orthorhombic ZrAg<sub>5</sub> (space group Cmmm) (lattice parameters set to ZrPd<sub>5</sub> values) was studied in AM05, where its average DOS within approximately ±0.2 eV of the Fermi level equals 0.681 states/eV per atom.
Within r2SCAN, orthorhombic ordered WIn<sub>0.5</sub>Ga<sub>0.5</sub>O<sub>4</sub> (space group Imm2) (at a pressure of 6 GPa) is found to have a volume per atom of 11.0 Å3/atom.
When Li2O (Fm-3m) is measured, the volume is 8.19 Å³/atom (diffraction). Within LDA, antifluorite lithia is found to have a volume per atom of 7.8 Å3/atom.
tetragonal MgAu<sub>3</sub> (space group I4/mmm) was studied in PBEsol, where its ΔE<sub>f</sub> equals -0.41 eV atom⁻¹.
Within HSE06, BeAg2TiSe4 (space group I-4) (at 1 GPa) is found to have a lowest q = 0 optical phonon frequency ν<sub>opt</sub> (minus sign if imaginary) of 32.03 cm^-1.
Within HSE06, HfTaZrSi6 (space group P2) is found to have a calculated bandgap energy of 0.00 eV.
trigonal RbNaPH (space group P3m1) was studied in rMGGAC, where its orientationally averaged effective hole mass (harmonic average) equals 1.326 m_e.
Within r2SCAN, TiNbAl4 (space group Amm2) is found to have a resistivity ρ at 300 K of 15.8 μΩ cm.